Within MS2, NaAgCuF4 [Pc] (+6.75% shear strain between [010] and [001]) is found to have a net spin moment of 0.1 μB/atom.
NiFe [R-3m] was studied in DFT-PBEsol, where its net spin moment equals 1.6 μB/atom. Measurements on NiFe (alloy, Fm-3m) find a saturation moment per atom of 1.64 μB (magnetic induction).
Within PW91, L10 MnPd [P4/mmm] is found to have a net spin moment of 0.0 μB/atom.
Cs2Co2Ga2O7 [C2/m] was studied in PBE+U, where its net spin moment equals 0.0 μB/atom.
W2MoReSe8 [P3m1] was studied in PBE+D3(BJ), where its net spin moment equals 0.0 μB/atom.
Within PBE+U, Eu3Pd12Ag8P6 [Fm-3m] is found to have a net spin moment of 0.7 μB/atom.
Fe5B2Si [I4/mcm] (+1.5% uniaxial strain along [001]) was studied in DFT-PBE, where its net spin moment equals 1.1 μB/atom. When Fe5B2Si (I4/mcm) is measured, the net moment is 1.13 μB/atom (at 5 K, from the magnetisation in 5 T, on a polycrystal).
Within SCAN, manganese monoselenide (MnSe) [I-4m2] (+2% equibiaxial strain in (110)) is found to have a net spin moment of 0.0 μB/atom.
A two-dimensional (2D) nanosheet of cobalt dichloride (CoCl2) (uniaxially strained by +1.5% along a shortest lattice vector, transverse dimensions unchanged) was studied in DFT-PBEsol, where its net spin moment equals 1.0 μB/atom.
CuFeC2O6 [R-3] was studied in PBEsol+U, where its net spin moment equals 0.5 μB/atom.
Within DFT-PBE, FePd [R-3m] (spins alternating (10-11) planes) is found to have a net spin moment of 0.0 μB/atom. Experimentally, Fe0.5Pd0.5 (alloy, Fm-3m) has a saturation moment per atom of 1.586 μB.
Within DFT-PBE, TaFeGe [Pnma] is found to have a net spin moment of 0.0 μB/atom.